| formula | space group | case | functional | remark | theoretical band-gap energy [eV] | experiment |
|---|---|---|---|---|---|---|
| SnGeO4 | I-4m2 | - | r²SCAN0 | - | 4.31 | - |
| PbBaSSe | R3m | - | MN12-SX | - | 2.52 | - |
| PbIn$_{2}$Br$_{2}$I$_{2}$ | C2/m | +2.4% isotropic strain within the (100) plane | r²SCAN | - | 1.72 | - |
| Ca$_{2}$SbI | R$\bar{3}$m | - | GGA-PBEsol | - | 0.99 | - |
| zinc blende indium antimonide | - | -1.2% axial strain in the [001] direction | PBE0 | doubtful: the run may have ended in a false, metastable or unconverged electronic or spin state | 0.18 | unstrained InSb (cubic, F-43m): band gap 0.18 eV (300 K) |
| Zn$_{3}$CdTe$_{3}$S | Amm2 | - | r²SCAN | - | 1.22 | - |
| titanium | Ibam | - | HSE | - | 0.00 | Ti (P63/mmc): band gap 0 eV (a metal, no gap) |
| GaAlCr$_{2}$S$_{6}$ | Cm | - | optPBE-vdW | - | 1.03 | - |